Computed values

Co₃NiPtCu₃Al₈ in Pmm2 was studied in GGA-PBEsol, where its calculated Eg equals 0.00 eV.
Within GGA-PBEsol, Hg substituting for Al (4-fold site) in MgAl2S4 in Pnma (1 in 8) is found to have a substitution energy of 3.86 eV.
A (010)-oriented surface of titanium vanadium silicide (TiVSi₂) in Cmmm (6.3 Å thick film) was studied in GGA-PBEsol, where its electronic DOS in a window of about ±0.2 eV centered on the Fermi energy equals 0.987 states/eV per atom.
Within GGA-PBE, Ga4AlSb3As2 in Imm2 is found to have a formation energy from the elements of -0.24 eV atom⁻¹.
rutile titanium(IV) oxide in P4₂/mnm (-1% biaxial strain in the (001) plane) was studied in HSE, where its calculated largest Eg near the Fermi energy equals 3.414 eV and its calculated HOMO-LUMO gap equals 3.414 eV. In the lab, unstrained TiO2 (rutile, P42/mnm) shows a band gap of 3.0 eV (bulk).
Within GGA-PBE, yttrium orthoniobate(001) surface in P2/c (5.3 Å thick film) is found to have a calculated lowest direct band-gap energy E_dir of 4.102 eV. Experiment gives bulk YNbO4 (C2/c) a band gap of 4.1 eV.
fcc metallic silver(001) surface (10.1 Å thick film) was studied in LDA (VWN), where its electronic DOS in a window of about ±0.2 eV centered on the Fermi energy equals 0.257 states/eV per atom.
Within GGA-PBEsol, a (11-20)-oriented surface of indium gallium nitride (InGaN₂) in R3m (5.0 Å thick film) is found to have an electron affinity (EA) of 4.59 eV.
The (110) surface of GaAlN2 in P4/mmm (18.6 Å film) was studied in GGA-PBEsol, where its ionization energy equals 4.40 eV.
Bi₃SbTe₆ in Cm was studied in r2SCAN+rVV10 (remark: doubtful: it includes the strain energy of another functional's geometry), where its formation energy from the elements equals -0.23 eV atom⁻¹.
Within RPBE, ZrTiN2 in Pmmn (remark: doubtful: it includes the strain energy of another functional's geometry) is found to have a formation energy from the elements of -1.49 eV atom⁻¹.
Li₂Sc₂Te₃Se in R3m was studied in GGA-PBEsol, where its V/N equals 30.2 Å^3/atom.
Within PBE+D3(BJ), zirconium disulphide in P6₃mc is found to have a formation energy from the elements of -1.66 eV atom⁻¹. Measurements on ZrS2 (P-3m1) find a formation enthalpy of -576.9 kJ/mol (at 298 K).
A (001)-oriented surface of indium gallium aluminum nitride (InGaAlN₃) in P2₁ (9.8 Å thick film) was studied in PBE0@PBE, where its calculated Eg equals 3.48 eV.
tin copper oxide (SnCuO₂) in P4mm was studied in PBE+D3(BJ) (remark: doubtful), where its c-axis lattice parameter equals 4.014 angstrom.
Within r2SCAN+D3(BJ), an atomically thin sheet of Ga₂TeSe in P3m1 (4-layer-thick film) (remark: doubtful) is found to have an electron affinity (EA) of 3.70 eV.
Within PET-OMat-S (machine-learned potential), gallium aluminum antimonide (Ga₂Al₃Sb₅) in Imm2 is found to have a V/N of 30.2 Å^3/atom.
The (100) surface of ZrVP in Pnma (6.6 Å film) was studied in PET-MAD-S 1.6 (machine-learned potential), where its surface energy γ equals 2.46 J m⁻².
Li2AgBr3 in C2/m was studied in PBE+D3, where its V/N equals 22.0 Å^3/atom.
Neutral antisite As on the B sublattice (As_B) (next to 6 B) in icosahedral boron arsenide (B₆As) (28-site supercell) was studied in GGA-PBE, where its average outward displacement of the defect's nearest neighbors equals 0.155 angstrom and its displacement d_max of the most displaced host atom equals 0.357 angstrom.
Bi replacing Zn (Bi_Zn) (site 3 of 3) in magnesium zinc telluride (Mg₂Zn₃Te₅) in Cm (1-in-9 replacement) was studied in LDA (remark: doubtful: it includes the strain energy of another functional's geometry), where its substitution energy equals 2.17 eV.
strontium iron antimonide (SrFe₄Sb₁₂) in Im-3 was studied in revPBE (remark: doubtful), where its electronic DOS in a window of about ±0.4 eV centered on the Fermi energy equals 0.502 states/eV per atom and its spin polarization near the Fermi level equals -73.06 %.
Within GGA-PBEsol, a (010)-oriented surface of zirconium titanium silicide (ZrTiSi₄) in Amm2 (3.6 Å thick film) is found to have an electronic DOS in a window of about ±0.2 eV centered on the Fermi energy of 0.986 states/eV per atom.
Bi replacing Si (Bi_Si) in Ru₄Ge₃Si in R3 (1-in-4 replacement) was studied in GGA-PBE (remark: doubtful: it includes the strain energy of another functional's geometry), where its substitution energy equals 3.00 eV.
A neutral vacant Si site (Vac_Si) in 3C-carborundum in F-43m (in the carbon-rich limit, using a cell of 32 atoms) was studied in GGA-PBE, where its formation enthalpy equals 7.16 eV.
Ni₂GeSi in Pmc2₁ was studied in GGA-PBEsol (remark: doubtful: it includes the strain energy of another functional's geometry), where its formation energy from the elements equals -0.43 eV atom⁻¹.
Ga₄SbP₃ in P-43m was studied in WC, where its formation energy from the elements equals -0.27 eV atom⁻¹.
titanium tin sulfide (TiSnS₄) in P-3m1 (-1.2% biaxial strain in the (0001) plane) was studied in PBE+D3(BJ), where its cell parameter a equals 3.488 angstrom and its c-axis lattice parameter equals 11.44 angstrom.
t-barium tin tetrafluoride was studied in vdW-DF-cx, where its calculated largest Eg near the Fermi energy equals 3.527 eV and its calculated HOMO-LUMO gap equals 3.527 eV.
Within GGA-PBEsol, In₂GaSb₂Bi(010) surface in Imm2 (9.2 Å thick film) is found to have an electron affinity (EA) of 4.05 eV.
Within PBEsol+D3(BJ), CsRbTl₂BrCl₅ in Imm2 is found to have a conduction-band effective mass of 0.21 m_e.
Bi substituting for Ge in GeSiO4 in I41md (1 in 6) was studied in GGA-PBEsol (remark: doubtful: it includes the strain energy of another functional's geometry), where its substitution energy equals 5.50 eV.